ZnTiNb2O8 in P2, neutral Nb vacancy (4-fold site), 24-atom cell, from the pure elements
functional: WC
remark: doubtful: it includes the strain energy of another functional's geometry
E_f: 16.5 eV

BiPtS(001) surface in P213, #198, thickness t = 12.6 Å
functional: r2SCAN+SOC
workfunction: 4.6 eV

Ni2Y2Se(11-20) surface in R-3m, #166, thickness t = 7.8 Å
functional: HSE06
calculated E_g: 0.0 eV

Sc2O in I41/amd, #141
functional: PBEsol
formation energy from the elements: -2.1 eV per atom

FeSi2 in P4/mmm, #123
functional: BEEF-vdW
N(E) within ~0.4 eV of E_F: 0.427 states/eV per atom

MgSrC4 in C2/m, #12
functional: r²SCAN
formation energy from the elements: 0.0 eV per atom

spinel V2MgO4
functional: LDA
remark: not the ground state
N(E) within ~0.4 eV of E_F: 0.723 states/eV per atom
spin polarization ratio near the Fermi energy: 60.01 %
maximum spin magnetic moment on a single atom: 1.269 Bohr magnetons
measured: ordered moment 0.47 μB (for V, the component along c, at a low temperature, by neutron diffraction, on a single crystal)

NbBa2Li3N4 in C2/c, #15
functional: HSE06
calculated largest E_g near the Fermi energy: 3.452 eV
calculated energy of the lowest unoccupied state relative to the highest occupied state: 3.452 eV

Ba4Cu4Co2O4Se3S in Amm2
functional: r²SCAN
calculated E_g: 0.0 eV

GaInAs2(11-20) surface in R-3m, #166, thickness t = 5.8 Å
functional: PET-MAD-S 1.6 (machine-learned potential)
E_surf: 0.5 J m-2

Na3HoCl6 in P21/c
functional: PBEsol
shortest interatomic distance d_min: 2.592 Å

Co8FeWVTi in Cm, #8
functional: PBEsol
Co–neighbour distance averaged over the 12 closest atoms: 2.483 Å
Fe–neighbour distance averaged over the 12 closest atoms: 2.476 Å

In3CuAgAu in C2/m, #12
functional: MACE-MPA-0 (machine-learned potential)
B_0: 62 GPa

CdSe in Fm-3m, Cu substituting for Cd, 1 in 16
functional: r²SCAN
cell length a: 5.672 Å
mean dopant–neighbour distance over the 6 closest atoms: 2.715 Å
volume change per atom: -0.706 %

Ti3Cu4Si2 in P-62m, neutral Ti-on-Cu antisite (12-fold site), 27-atom cell, from the pure elements
functional: LDA
remark: doubtful: it includes the strain energy of another functional's geometry
E_f: 0.4 eV

MoRh2 in Pnma, (100) surface, 7.1 Å film
functional: r²SCAN
E_surf: 2.8 J m-2

SnNi6Rh8Ge in Cmmm, #65
functional: PBEsol
B_0: 236 GPa

ZrTi5Co4Si6 in Amm2
functional: HSE06
mean atomic volume: 14 Å³/atom

NbTeBr3 in P2/c, #13, As at the Te position, 1 in every 8 substituted
functional: DSH
calculated largest E_g near the Fermi energy: 1.512 eV
calculated energy of the lowest unoccupied state relative to the highest occupied state: 1.512 eV
total spin moment m_s of the cell: 1 Bohr magnetons
maximum spin magnetic moment on a single atom: 0.451 Bohr magnetons

InTi2N MAX phase
functional: HSE06
remark: doubtful: the k-mesh, or the interpolation on it, may be too coarse
N(E) within ~0.4 eV of E_F: 0.349 states/eV per atom

Ti5Al11 in P4mm, neutral Al vacancy (site 5 of 7), 32-atom cell
functional: HSE06
N(E) within ~0.4 eV of E_F: 0.359 states/eV per atom

Nb2AuC in R-3m
functional: MS-PBEl
N(E) within ~0.4 eV of E_F: 0.498 states/eV per atom

SnHfS4 in C2/m, #12, As at the S position (next to 2 Hf and 1 Sn), 1 in every 24 substituted
functional: HSE06+D3(BJ)
energy of substitution: 3.0 eV

cubic Ca2Sn in Fm-3m, (111) surface, 8.6 Å film
functional: PBEsol
electron affinity (EA): 2.2 eV